DFT results

rev-vdW-DF2 run on YSc2N3 [I4/mmm] finished: volume per atom = 12.6 A^3/atom
MACE-MPA-0 (machine-learned potential) run on HgAl2Te4 [I-4, #82], at 4 GPa finished: volume per atom = 30.6 A^3/atom
DFT-PBE run on Pb3C5 [P3m1] finished: volume per atom = 16.2 A^3/atom
EAM (force field) run on cubic Laves phase TiCo2, +3% uniaxial strain along [001] finished: volume per atom = 13.2 A^3/atom [observed: unstrained TiCo2 (Fd-3m): volume 12.55 Å³/atom (diffraction)]
DFT-PBEsol run on Au2Ag [P63/mmc, #194] finished: volume per atom = 17.1 A^3/atom
PET-MAD-S 1.6 (machine-learned potential) run on CdMgSTe [R3m, #160] finished: volume per atom = 28.7 A^3/atom
DFT-PBE run on PbCP2H5I3 [Amm2, #38] finished: volume per atom = 25.9 A^3/atom
DFT-PBEsol run on C [Fd-3m], +0.75% biaxial strain in the (111) plane finished: volume per atom = 5.7 A^3/atom [observed: unstrained C (Fd-3m): volume 5.67 Å³/atom (diffraction)]
DFT (LDA) run on Rb2Cr2O7 [C2/c], -1.5% uniaxial strain along [010] finished: volume per atom = 15.9 A^3/atom [observed: unstrained Rb2Cr2O7 (C2/c): volume 17.69 Å³/atom (diffraction)]
DFT-r2SCAN run on TiNbSi4 [Pmma], -4.5% biaxial strain in the (001) plane finished: volume per atom = 13.8 A^3/atom
r2SCAN+D3(BJ) run on GaAlP2 [P-4m2, #115], +0.8% uniaxial strain along [100] finished: volume per atom = 20.4 A^3/atom
GFN1-xTB (tight binding) run on Sn3Ge5 [Cm] finished: volume per atom = 27.2 A^3/atom